DFT results

When orthorhombic Pt3Zn5 (Cmmm) is calculated with PBEsol, the Debye temperature derived from elastic moduli is 296.8 K.
When hexagonal LaAlO3 (lanthanum aluminium oxide) (P63/mmc) is calculated with r2SCAN (remark: without LO-TO splitting), the maximum zone-center phonon frequency (no LO-TO splitting) is 917 cm-1.
We ran HSEsol on cubic Cs2SrMnI6 (Fm-3m) and found that its shear modulus (VRH average) is 8.15 GPa, its Young's modulus (Voigt–Reuss–Hill average) is 21.40 GPa, its second-order elastic constant C11 is 37.60 GPa, its second-order elastic constant C12 is 9.72 GPa, its second-order elastic constant C44 is 5.61 GPa and its maximum phonon frequency at Γ (simulation cell) is 143.3 cm-1.
We ran PBEsol on CrB-type zirconium monosilicide (+2% biaxial strain in the (010) plane) and found that its volume per atom is 17.8 A^3/atom. As measured, unstrained ZrSi (Cmcm) has a volume of 17.49 Å³/atom (diffraction).
When tetragonal LaSb2O4I (P4/mmm) is calculated with SevenNet-0 (machine-learned potential) (remark: without LO-TO splitting), the maximum zone-center phonon frequency (no LO-TO splitting) is 491 cm-1.
We ran HSE06 on Mg5Se2Te3 (I-4m2) and found that its calculated Eg (direct) is 3.049 eV, its shear modulus (VRH average) is 14.67 GPa, its Young's modulus (Voigt–Reuss–Hill average) is 39.33 GPa, its second-order elastic constant C11 is 65.81 GPa, its second-order elastic constant C12 is 24.11 GPa and its second-order elastic constant C13 is 35.49 GPa.
When BaSr2O3 (Cmcm) is calculated with MACE-MPA-0 (machine-learned potential), the K0 is 70 GPa.
When Na6S2Se (I4/mmm) is calculated with PBEsol (remark: without LO-TO splitting), the maximum zone-center phonon frequency (no LO-TO splitting) is 257 cm-1.
We ran RPA@r2SCAN on orthorhombic IrAlO4 (Cmmm) and found that its ΔHf is -1.75 eV atom⁻¹.
When trigonal ordered InP0.75As0.25 (P3m1) (+2.4% uniaxial strain along [0001]) is calculated with r2SCAN (remark: without LO-TO splitting), the maximum zone-center phonon frequency (no LO-TO splitting) is 322 cm-1.
We ran SevenNet-l3i5 (machine-learned potential) on cubic TaRuFeZn (F-43m) and found that its K0 is 230 GPa.
When tetragonal CoNiHg2 (P4/mmm) is calculated with PBEsol, the electronic density of states near the Fermi level (within about 0.4 eV) is 1.049 states/eV per atom, the spin polarisation of the electronic states near the Fermi level is -41.29 %, the maximum phonon frequency at Γ (simulation cell) is 204.5 cm-1 and the largest single-site spin moment (m_max) is 1.026 Bohr magnetons.
We ran r2SCAN on GaVO4 (C2/m) (remark: without LO-TO splitting) and found that its maximum zone-center phonon frequency (no LO-TO splitting) is 964 cm-1.
We ran HSE06 on orthorhombic Cu3Ni3Sn2 (Fmmm) (+3% biaxial strain in the (100) plane) and found that its calculated energy band gap is 0.00 eV.
When rhombohedral Pb3SnS2Se2 (R-3m) is calculated with PBEsol (remark: without LO-TO splitting), the maximum zone-center phonon frequency (no LO-TO splitting) is 220 cm-1.
We ran r2SCAN on Sr2CuO4 (I4/mmm) (at 8 GPa) and found that its electronic density of states near the Fermi level (within about 0.2 eV) is 0.223 states/eV per atom.
When Ga2SeS (R3m) is calculated with rVV10, the volume per atom is 24.0 A^3/atom.
When tetragonal Mg2Pd (I4/mcm) is calculated with HSE06 (remark: doubtful: it includes the strain energy of another functional's geometry), the ΔHf is -0.64 eV atom⁻¹.
When tetragonal K2SrSnS4 (I-42m) (-4.5% biaxial strain in the (001) plane) is calculated with PBEsol, the volume per atom is 24.1 A^3/atom.
We ran PBEsol on trigonal InPbO3 (P-31m) and found that its shear modulus (VRH average) is 19.30 GPa, its Young's modulus (Voigt–Reuss–Hill average) is 52.37 GPa, its second-order elastic constant C11 is 126.5 GPa, its second-order elastic constant C12 is 50.41 GPa, its second-order elastic constant C13 is 36.19 GPa and its second-order elastic constant C33 is 74.66 GPa.
We ran GFN1-xTB (tight binding) on tetragonal Cu3AgCl4 (I-42m) (+1.6% biaxial strain in the (001) plane, other dimensions held) and found that its calculated energy band gap is 1.66 eV.
When Sn4Te4SeS (P2/m) is calculated with r2SCAN+rVV10, the density is 6.218 g/cc, the mean nearest-neighbour distance is 2.915 Å, the a is 7.196 Å, the b-axis lattice constant is 4.144 Å, the cell length c is 10.08 Å and the lattice parameter β (conventional cell) is 103.2 °.
We ran HSE06 on monoclinic CdSn2I6 (C2/m) (-1% uniaxial strain along [100]) and found that its calculated energy band gap is 2.19 eV.
We ran PET-OMat-S (machine-learned potential) on monoclinic Ta5Ru (C2/m) (+1.5% uniaxial strain along [010]) (remark: without LO-TO splitting) and found that its maximum zone-center phonon frequency (no LO-TO splitting) is 194 cm-1.